Ag2Cu7NiPt2 (space group Pmmm), at 8 GPa by MACE-MPA-0 (machine-learned potential) -> V/N 12.9 A^3/atom
NiO6Sc2Sn (space group P-6m2) by PBEsol -> V/N 11.7 A^3/atom
3R-S2Ta (space group R3m) by PBE+D3(BJ) -> V/N 18.7 A^3/atom; vs measured: S2Ta (Fmm2): volume = 35.06 Å³/atom (diffraction)
AuO2Sb (space group R-3m), at 5 GPa by PBEsol -> V/N 16.3 A^3/atom
BaNiO3Pb (space group Imm2), at 2.5 GPa by PET-MAD-S 1.6 (machine-learned potential) -> V/N 15.3 A^3/atom
HfO9Pb3Ti2 (space group Cmmm), at 2 GPa by MACE-MPA-0+D3(BJ) (machine-learned potential) -> V/N 12.8 A^3/atom
B1 MgSe by r2SCAN+rVV10 -> V/N 20.2 A^3/atom
BiO6Pb2Ta (space group Amm2), -3% biaxial strain in the (100) plane by PBEsol -> V/N 16.0 A^3/atom
GaO7ScSi2 (space group C2) by SevenNet-l3i5 (machine-learned potential) -> V/N 11.2 A^3/atom
Mg2Y (space group P63/mmc) by WC -> V/N 25.9 A^3/atom
ordered Sn0.2Si0.3Ge0.5 (space group I-4m2), +1.5% biaxial strain in the (100) plane by PBEsol -> V/N 24.4 A^3/atom
LiC (space group Immm), +2.4% biaxial strain in the (001) plane by PBE+D3 -> V/N 11.9 A^3/atom; vs measured: unstrained LiC (Immm): volume = 11.99 Å³/atom (diffraction)
C2FMg2Mo (space group P-6m2) by PET-MAD-S 1.6 (machine-learned potential) -> V/N 12.0 A^3/atom
Hf2O6Ti (space group I4/mmm), at 16 GPa by PBEsol -> V/N 9.6 A^3/atom
MoS3Se5W3 (space group P3m1) by SevenNet-l3i5+D3(BJ) (machine-learned potential) -> V/N 19.0 A^3/atom
ordered Sn0.75Si0.25O2 (space group R-3) by PBEsol -> V/N 10.5 A^3/atom